DFT results

InGa2AlO6 (R3) / PBEsol (remark: without LO-TO splitting) / highest-frequency Γ mode without LO–TO splitting 670 cm⁻¹
GaInP2 (P3m1), shear strain of +3.6% between the [1-100] and [11-20] directions / PBEsol (remark: without LO-TO splitting) / highest-frequency Γ mode without LO–TO splitting 353 cm⁻¹ [experiment: unstrained GaInP2 (alloy, F-43m): highest zone-centre phonon 372 cm⁻¹ (infrared transmission)]
w-BN (P63mc), (10-10) in-plane biaxial strain of +2% / GFN1-xTB (tight binding) (remark: without LO-TO splitting) / highest-frequency Γ mode without LO–TO splitting 1016 cm⁻¹ [experiment: unstrained BN (hexagonal layered (h-BN), P63/mmc): highest zone-centre phonon 1365 cm⁻¹ (powder, Raman spectroscopy)]
Al12MoWTi2 (I4/mmm) / EAM (force field) (remark: doubtful: it relaxed to a cell whose proportions differ from the given one's by over 8%; without LO-TO splitting) / highest-frequency Γ mode without LO–TO splitting 284 cm⁻¹
VH (Fm-3m), at the lattice parameters of NiH / PBEsol (remark: without LO-TO splitting) / highest-frequency Γ mode without LO–TO splitting 1377 cm⁻¹
trigonal Se (P3221) / LDA (remark: doubtful: it relaxed to a cell whose proportions differ from the given one's by over 8%; without LO-TO splitting) / highest-frequency Γ mode without LO–TO splitting 198 cm⁻¹ [experiment: highest zone-centre phonon 236 cm⁻¹ (chain-structured selenium, powder, Raman spectroscopy)]
Ta2ZrC3 (P-3m1), uniaxial ε_[0001] = +2.4%, ε_⊥ = 0 / PET-OMAD-S (machine-learned potential) (remark: without LO-TO splitting) / highest-frequency Γ mode without LO–TO splitting 648 cm⁻¹
K2PbSnI6 (P4/mmm) / PBE (remark: without LO-TO splitting) / highest-frequency Γ mode without LO–TO splitting 112 cm⁻¹
perovskite MgNaF3 (Pnma), (001) in-plane biaxial strain of +1.5% / PBEsol (remark: without LO-TO splitting) / highest-frequency Γ mode without LO–TO splitting 474 cm⁻¹
WV (Cmmm) / PBE (remark: without LO-TO splitting) / highest-frequency Γ mode without LO–TO splitting 273 cm⁻¹
Ni2ThGe2 (I4/mmm), (001) in-plane biaxial strain of +0.75% / SevenNet-l3i5 (machine-learned potential) (remark: without LO-TO splitting) / highest-frequency Γ mode without LO–TO splitting 225 cm⁻¹
Pd2Ru2GeSi (P-6m2) / PBEsol (remark: without LO-TO splitting) / highest-frequency Γ mode without LO–TO splitting 320 cm⁻¹